cubic IrCaSr₂O₆ (space group No. 225) by r²SCAN → ΔHf -2.32 eV/atom
tetragonal Fe₂TmSi₂ (space group No. 139) by r²SCAN → volume per atom 15.2 A^3/atom
cubic WSnCu₆Se₈ (space group No. 216) by TASK → theoretical Eg 0.66 eV
tetragonal MnRb₂F₅ (space group No. 123) by r²SCAN → largest atomic magnetic moment 3.22 μB, volume magnetization μ0M 0.00 T, energy of the lowest non-ferromagnetic order relative to the ferromagnetic state -59 meV per magnetic atom; vs expt.: ordered moment 3.3 μB (for Mn, neutron powder diffraction)
monoclinic HgTlO (space group No. 12), temperature: 300 by Boltzmann equation in PET-OMAD, on a structure that the potential relaxed and DFT didn't → MLIP-BTE fraction of phonon thermal conductivity arising from intermode tunneling at 300 K 8.00 %, 4ph share of the total scattering rate of heat-carrying phonons at 300 K (phonon BTE with an ML potential) 15.0 %, MLIP-BTE mean free path Λ50 at 50% thermal conductivity accumulation at 300 K 7.6 nm, lattice thermal conductivity along the a axis at 300 K from the Boltzmann transport equation with a machine learning interatomic potential 1.89 W/(m·K), BTE-calculated LTC along the b axis at 300 K using a machine-learning force field (MLFF) 0.99 W/(m·K), lattice thermal conductivity along [001] at 300 K obtained by solving the BTE with MLIP force constants 1.12 W/(m·K)
Mg4HgS5 (space group Cmc21) by r²SCAN → volume per atom 23.3 A^3/atom
rocksalt tin telluride by r2SCAN+rVV10, with independent particles → film extinction coefficient at 248 nm 1.70, film n at 248 nm 0.57
monoclinic Lu₃LaS₆ (space group No. 11) by G0W0 with spin-orbit coupling → theoretical Eg 2.23 eV